DFT results

- MgNi4PbSi2 [No. 187]: SevenNet-0 (machine-learned potential) (remark: doubtful: it relaxed to a cell whose proportions differ from the given one's by over 8%) formation energy -0.33 eV per atom
- Fe2CoCu [Pmmm]: PBEsol (remark: doubtful) spin polarisation near the Fermi level -38.70 %
- SrCaCu2O4 [No. 123], -2% biaxial strain in the (110) plane: PET-OMat-S (machine-learned potential) volume 12.4 Å³ per atom
- Ge6SeTe5 [No. 8]: LDA calculated band gap 0.46 eV
- TiPtS4 [No. 10]: GW (G0W0 from PBE) calculated smallest direct gap 1.041 eV
- NiHgZn2 [No. 123]: PBE calculated band gap 0.00 eV
- wurtzite CdTe [P63mc], -1% biaxial strain in the (0001) plane: PBEsol hole mass (harmonic mean over directions) 0.168 m_e, energy relative to the unstrained cell 1.629 meV/atom, mean in-plane stress, positive in tension -0.759 GPa [lab value: unstrained CdTe (zincblende, F-43m): hole mass = 0.75 m_e]
- ZrGeO4 [No. 59]: revTPSS (remark: doubtful: it includes the strain energy of another functional's geometry) formation energy -2.33 eV per atom
- SnSi2 [No. 141]: PW91 formation energy 0.30 eV per atom
- Ag3CuNi2Sn2 [No. 115]: PBEsol formation energy 0.00 eV per atom
- ScGaAlN3 [No. 156]: PBE mean electron effective mass 0.28 electron masses
- L12 LaPb3 [No. 221], -1% biaxial strain in the (001) plane: PBEsol volume 28.8 Å³ per atom [lab value: unstrained LaPb3 (Pm-3m): volume = 29.52 Å³/atom (diffraction)]
- Al8As7Sb [No. 6], +1.2% uniaxial strain along [010]: GFN1-xTB (tight binding) volume 22.2 Å³ per atom
- Sc4InN5 [R-3m], +1% uniaxial strain along [11-20]: LDA lattice constant c 38.44 Å, density 5.380 g/cm³, mean distance to the nearest neighbour 2.221 Å, shortest distance from Sc to its first shell of neighbours 2.202 Å, longest distance from Sc to its first shell of neighbours 2.246 Å, mean transverse strain -0.208 %
- LaYAl2O6 [No. 121], at 4 GPa: SevenNet-0 (machine-learned potential) volume 10.5 Å³ per atom
- ZnCdAl [No. 99], -3% uniaxial strain along [110], other dimensions held: PBEsol mean distance to the nearest neighbour 2.652 Å, shortest distance from Zn to its first shell of neighbours 2.658 Å
- chalcopyrite ZnSiAs2, -2% biaxial strain in the (100) plane: PBEsol volume 20.9 Å³ per atom
- ZrTi2N3 [Immm], +1% biaxial strain in the (010) plane: PET-OMat-S (machine-learned potential) volume 10.7 Å³ per atom
- Cu6AlGe [Pmm2]: LDA (remark: doubtful: it includes the strain energy of another functional's geometry) formation energy -0.11 eV per atom
- Zr2GeSiS2 [No. 115], +1.6% biaxial strain in the (001) plane, other dimensions held: LAK energy relative to the unstrained cell 8.308 meV/atom, mean in-plane stress, positive in tension 4.590 GPa
- TaNi3Cu3Ga [No. 47], -1.6% uniaxial strain along [100]: PBE density of states within about 0.2 eV of the Fermi level 1.051 states/eV per atom, energy relative to the unstrained cell 0.699 meV/atom, uniaxial stress, positive in tension -0.762 GPa
- BaK2S2 [No. 164]: GW (G0W0 from PBEsol) calculated band gap 4.23 eV
- W3Mo2 [No. 69], -3% biaxial strain in the (001) plane, other dimensions held: PBE density of states within about 0.2 eV of the Fermi level 0.528 states/eV per atom, mean in-plane stress, positive in tension -24.12 GPa
- h-ScN [P63/mmc], -1% uniaxial strain along [0001]: PBEsol (remark: doubtful) static dielectric constant 27.1 [lab value: ScN (Fm-3m): static permittivity = 29.5 (film, spectroscopic ellipsometry)]